orthorhombic GeS (space group Pnma), sheet, 4 layers by LDA (remark: doubtful) => harmonic average of the effective mass of holes over crystal directions 2.616 m_e
Cd2MgS3 (space group P3m1) by optB86b-vdW => calculated smallest direct gap 1.555 eV
In₂NP (space group P3m1, No. 156), (11-20) slab, 5.8 Å thick film by LDA => E_vac − E_CBM 4.96 eV
hafnium oxysulfide (HfOS) (space group P2₁3, No. 198), neutral oxygen vacancy, 24-atom cell, chemical potentials of the pure elements by GGA-PBE (remark: doubtful: it includes the strain energy of another functional's geometry) => E_form 5.89 eV
AlNaGe (space group P4/nmm, No. 129) by r²SCAN => ΔHf -0.27 eV/atom
Pd5Ni (space group P-3m1), Cd substituting for Pd (site 1 of 3), 1 in 20 by GGA-PBE => substitution energy -1.00 eV
Ru₂PS₂Br (space group P2₁, No. 4), selenium-on-bromine substitution, 1 out of 4 by LDA (remark: doubtful) => electronic density of states near the Fermi level (within about 0.4 eV) 0.277 states/eV per atom
NbBiLi₂O₆ (space group R-3, No. 148), (11-20) slab, 7.7 Å thick film by LDA => E_vac − E_CBM 6.21 eV
2H beta-gallium selenide, isolated sheet, layer number N = 1 by HSE06@PBE => calculated smallest direct gap 2.969 eV [lab value: bulk GaSe (P63/mmc): smallest direct gap = 1.97 eV (powder, diffuse reflectance)]
ordered GaSb₀.₂₅As₀.₇₅ (space group P3m1, No. 156), neutral antimony vacancy, 32 atoms per supercell by RPBE+D3 (remark: doubtful) => net magnetic moment of the simulation cell (spin only) 0.176 μ_B, max. atomic spin moment ms 0.016 μ_B
ordered GeS₀.₅Se₀.₅ (space group Pmc2₁, No. 26), isolated sheet, layer number N = 1 by HSE (remark: doubtful) => E_vac − E_CBM 3.07 eV
ordered Sc₀.₅Al₀.₅N (space group R-3m, No. 166), mercury-on-aluminum substitution, 1 out of 8 by GGA-PBE (remark: doubtful) => net magnetic moment of the simulation cell (spin only) 0.373 μ_B, max. atomic spin moment ms 0.051 μ_B
Sn3S5Se, sheet by GGA-PBEsol (remark: doubtful) => ionization energy 6.64 eV
rock-salt PbSe (space group Fm-3m), neutral Se vacancy, 32-atom cell by HSE (remark: doubtful) => net magnetic moment of the simulation cell (spin only) 0.000 μ_B
β-tin nitride, (0001) slab, 8.6 Å thick film by GGA-PBEsol => surface energy γ 1.72 J/m^2
ordered Sn₀.₅Si₀.₅O₂ (space group P2, No. 3) by r2SCAN+D3(BJ) (remark: doubtful: it includes the strain energy of another functional's geometry) => ΔHf -2.27 eV/atom
In3Ga2AlN6 (space group Cm), C substituting for N (site 6 of 6), 8.33% C by GGA-PBEsol => a-axis length 12.26 Å, unit-cell parameter b 3.350 Å, unit-cell edge length c 8.034 Å, mean dopant–neighbour distance over the 4 closest atoms 2.064 Å, relative change in volume per atom 0.771 %
silica (SiO₂) (space group C222₁, No. 20), (110) slab, 4.3 Å thick film by non-SCC DFTB (tight binding) => surface energy γ 0.71 J/m^2 [lab value: SiO2 (amorphous): mean surface energy = 0.259 J/m² (296 K, heat of solution)]
Ru₃Re (space group P6₃/mmc, No. 194), (0001) slab, 6.5 Å thick film by GGA-PBE => mean nearest-neighbor separation 2.596 Å, slab thickness between the outermost nuclei 4.167 Å, minimum atomic pair distance r_min 2.583 Å
ordered Mg₀.₅Cd₀.₅S (space group R3m, No. 160) by r²SCAN => volume 24.0 Å³ per atom
CrB-type IrTh, zinc-on-iridium substitution, 1 out of 12 by GGA-PBEsol (remark: doubtful: the average over energy may be far from the value at the Fermi level itself, and can even change the other way) => electronic density of states near the Fermi level (within about 0.4 eV) 0.620 states/eV per atom
ordered Ge₀.₃Si₀.₇ (space group Cm, No. 8), aluminum-on-silicon substitution (site 6 of 7), 1 out of 21 by GGA-PBEsol (remark: doubtful: it includes the strain energy of another functional's geometry) => substitution energy 0.80 eV
Cu3SbSe4 (space group I-42m), S substituting for Se, 1 in 16 by PBE+D3(BJ) (remark: doubtful: it includes the strain energy of another functional's geometry) => substitution energy -0.32 eV
ferroelectric sodium nitrite, (010) slab, 8.1 Å thick film by GGA-PBEsol => surface energy γ 0.35 J/m^2